tantalum cobalt silicide Ta₈CoSi₃ (P422)
functional: DFT (LDA)
remark: doubtful: it includes the strain energy of another functional's geometry
mixing enthalpy with respect to I4/mcm Ta₂Si and I4/mcm Ta₂Co: -24.77 meV per atom

Y₂In₂Se₃S₃ (P1)
functional: DD-RSH-CAM
calculated bandgap energy: 2.23 eV

intermetallic TaNb₂Mo₃ (Amm2)
functional: DFT-r2SCAN
electron-phonon resistivity at 300 K: 6.8 μΩ·cm

intermetallic Pt₂Ag₅ (C2/m)
functional: DFT-r2SCAN
V/N: 16.6 Å³/atom

Ca₂VAsO₇ (Cm), +0.5% uniaxial strain along [100]
functional: PET-MAD-S 1.6 (machine-learned potential)
total energy per atom referenced to zero strain: 0.119 meV per atom
uniaxial stress (tension positive): 0.526 GPa

CdSnO2 (I-42d), on the lattice of CdZnO2
functional: DFT-PBEsol
DOS within ~0.2 eV of E_F: 0.259 states/eV per atom

ordered Cs₀.₇₅K₀.₂₅H (Cmmm)
functional: HSEsol
calculated bandgap energy: 2.84 eV

ThCr2Si2-type LaNi₂As₂, +1.5% biaxial strain in the (001) plane
functional: DFT-r2SCAN
remark: without LO-TO splitting
ω_max(Γ): 230 cm-1

NbS (P63/mmc), started as wurtzite
functional: GAM
out-of-plane (c-axis) ρλ product: 5.592 10⁻¹⁶ Ω m²
energy relative to the NiAs-type phase: 484.1 meV per atom

ordered Mg₀.₈₇₅Zn₀.₁₂₅O (Cmmm)
functional: DD-r²SCANH
calculated lowest direct band-gap energy E_dir: 7.661 eV

platinum germanide PtGe₂ (Fm3̄m)
functional: DFT-HSE06
V/N: 18.0 Å³/atom
experimental value: PtGe2 (Pnnm): volume 17.39 Å³/atom (diffraction)

ordered SnSe₀.₅S₀.₅ (Cm)
functional: DFT-PBEsol
V/N: 30.2 Å³/atom